Formula, Space group, experiment, Functional, Result
Ta2Zr3C5, "P-6m2, hexagonal", -, DFT (PBEsol), density 9.331 g/cm³; mean distance to the nearest neighbour 2.290 Å; lattice constant a 3.144 Å; lattice constant c 14.46 Å; mean distance from the Zr site to its 6 nearest neighbours 2.361 Å
TiO, "Pm-3m, cubic", "TiO (cubic, Fm-3m): density 4.93 g/cm³", DFT (PBE), density 4.682 g/cm³; mean distance to the nearest neighbour 2.040 Å; lattice constant a 4.081 Å; mean distance from the Ti site to its 4 nearest neighbours 2.040 Å
PbZrO3, "Amm2, orthorhombic", "a = 4.134, b = 5.89, c = 5.897 Å (diffraction, on the paper's own axes); PbZrO3 (Pbam): density 8.3 g/cm³", r2SCAN meta-GGA, density 7.832 g/cm³; mean distance to the nearest neighbour 2.102 Å; lattice constant a 4.138 Å; lattice constant b 5.895 Å; lattice constant c 6.022 Å; shortest distance from Pb to another atom 2.355 Å
WTaS2Se2, "P3m1, trigonal", -, PBE+D3(BJ), density 8.432 g/cm³; mean distance to the nearest neighbour 2.480 Å; lattice constant a 3.288 Å; lattice constant c 12.34 Å; mean distance from the Ta site to its 6 nearest neighbours 2.516 Å
LiAlPI, "R3m, rhombohedral", -, DFT-LDA, density 3.257 g/cm³; mean distance to the nearest neighbour 2.386 Å; lattice constant a 4.179 Å; lattice constant c 19.39 Å; mean distance from the I site to its 4 nearest neighbours 2.868 Å
Ga2AlAs3, Cc, -, DFT (PBE), density 4.540 g/cm³; mean distance to the nearest neighbour 2.487 Å; lattice constant a 7.050 Å; lattice constant b 12.21 Å; lattice constant c 7.051 Å; β of the conventional cell 109.5 °
PdCuIn4, I422, -, DFT (PBEsol), density 8.937 g/cm³; mean distance to the nearest neighbour 2.772 Å; lattice constant a 6.605 Å; lattice constant c 5.359 Å; mean distance from the Pd site to its 10 nearest neighbours 2.790 Å
ZrHf2N4, "R3m, rhombohedral", -, DFT (PBEsol), density 9.097 g/cm³; mean distance to the nearest neighbour 2.109 Å; lattice constant a 6.378 Å; lattice constant c 15.68 Å; mean distance from the Hf site to its first shell of neighbours 2.169 Å
In2GaP3, "Imm2, orthorhombic", -, r2SCAN meta-GGA, density 4.567 g/cm³; mean distance to the nearest neighbour 2.428 Å; lattice constant a 4.059 Å; lattice constant b 12.19 Å; lattice constant c 5.764 Å; mean distance from the P site to its 4 nearest neighbours 2.492 Å
BiGaS2Te, "Imm2, orthorhombic", -, r2SCAN meta-GGA, density 4.699 g/cm³; mean distance to the nearest neighbour 2.468 Å; lattice constant a 7.056 Å; lattice constant b 7.462 Å; lattice constant c 12.63 Å; mean distance from the Bi site to its 4 nearest neighbours 2.839 Å
MoAs2, "I4/mmm, tetragonal", -, PBE+D3(BJ), density 8.670 g/cm³; mean distance to the nearest neighbour 2.732 Å; lattice constant a 3.343 Å; lattice constant c 8.423 Å; mean distance from the Mo site to its 8 nearest neighbours 2.732 Å
ordered Sn0.25Si0.75, "R3m, rhombohedral", -, DFT (PBEsol), density 3.612 g/cm³; mean distance to the nearest neighbour 2.427 Å; lattice constant a 4.034 Å; lattice constant c 39.73 Å; mean distance from the Sn site to its 4 nearest neighbours 2.541 Å